DFT results

[Boltzmann equation in PBEsol] hexagonal InGaO3 [P63/mmc], temperature: 300, grain: 20: mean κL at 300 K (BTE, PBEsol) = 21.47 W/m·K, lattice thermal conductivity along the least conductive direction at 300 K (BTE, PBEsol) = 20.36 W/m·K, κL,max/κL,min at 300 K from the PBEsol phonon BTE = 1.08, mean frequency-normalised phonon broadening at 300 K from Boltzmann transport with the PBEsol functional = 1.70 %, coherence fraction κC/κL at 300 K (PBEsol, BTE) = 1.00 %, average lattice thermal conductivity for a grain size of 20 nm at 300 K (BTE, PBEsol) = 6.45 W/m·K
[strained cells' stresses (r2SCAN)] La6MoO12 [R-3]: P-wave modulus M as provided to AMSET = 202 GPa
[r2SCAN] MgGeTeO6 [P-31c]: calculated direct gap Eg^dir = 3.67 eV
[r2SCAN] Sc2SnC MAX phase: net spin moment = 0.00 μ_B/atom
[r2SCAN] Fe8Co2Ge [C2/m]: crystal density = 8.26 g cm⁻³, E_hull (compound itself excluded from the hull) = 21 meV per atom, atomization energy per atom = 4.70 eV/atom, D(EF) = 0.54 per eV per atom
[HSE06] SrSiN2 [P2_1/c]: calculated bandgap = 4.08 eV [experiment: optical gap = 4.2 eV (roughly, at an unstated temperature)]
[r2SCAN, from the Fermi surface] MgCu4In [F-43m]: directionally averaged Drude plasma energy = 6.92 eV
[HSE06] BaBi2O4 [C2/m]: calculated direct gap Eg^dir = 4.05 eV, calculated energy gap including spin-orbit interaction = 3.91 eV, crystal density = 6.49 g cm⁻³, E_hull (compound itself excluded from the hull) = -35 meV per atom